DFT results

NaBO2 (R-3c) by r2SCAN => volume 10.7 Å³/atom; vs expt.: volume = 11.08 Å³/atom (diffraction)